Simulation summary

[r2SCAN] Al3As2Sb (P3m1), (11-20) facet, 8.3 Å film: ionization energy = 5.36 eV
[LDA] FeB-type TiSi (Pnma), (100) surface, 9.8 Å film: work function = 3.17 eV
[PBEsol] MnP-type tungsten phosphide (Pnma), (100) facet, 8.5 Å film: average nearest-neighbor distance = 2.432 Å, z_max − z_min of the slab's atomic positions = 7.405 Å, shortest nearest-neighbor distance = 2.402 Å
[PBE+D3(BJ)] beta-Si3N4 (P63/m) (remark: doubtful: it includes the strain energy of another functional's geometry): formation energy from the elements = -1.12 eV/atom; vs experiment: formation enthalpy -828 kJ/mol (powder, 298.15 K, fluorine combustion calorimetry)
[PBEsol] TiSb2 (I4/mcm), (101) surface, 10.8 Å film: work function = 4.26 eV
[HSE06@PBE] cesium hexafluorozirconate (Cs2ZrF6) (P-3m1), (10-10) facet, 5.4 Å film: CBM depth below vacuum = 0.58 eV
[PBE+D3(BJ)] cubic gallium phosphide, neutral P vacancy, 32-atom cell, P-rich (remark: doubtful: it includes the strain energy of another functional's geometry): E_form = 3.48 eV
[PBE] NaBaInGa2P4 (P-42m): ρ_calc = 3.607 g/cc, average nearest-neighbor distance = 2.622 Å, lattice parameter a = 6.125 Å, lattice constant c = 6.607 Å, average distance from In to its 4 nearest neighbors = 2.844 Å, average distance from Ga to its 4 nearest neighbors = 2.579 Å
[rev-vdW-DF2] ordered W0.75Mo0.25SSe (Pmm2), neutral antisite Se on the W sublattice (site 3 of 3), 24-atom cell: calculated energy separation between the highest filled and lowest empty states = 0.000 eV
[PBE+D3(BJ)] niobium tungsten sulfide NbWS4 (Cm), 2D slab, 2 layers: average nearest-neighbor distance = 2.419 Å, thickness d from the bottommost to the topmost atom = 9.080 Å, average interlayer spacing = 5.914 Å
[PBEsol+D3(BJ)] Rb (Im-3m): volume = 79.2 Å³ per atom; vs experiment: volume 87.10 Å³/atom (5 K, diffraction)
[PW91] KCoMnAs2 (I-4m2), (100) surface, 5.7 Å film: magnetization M = 0.72 μB/atom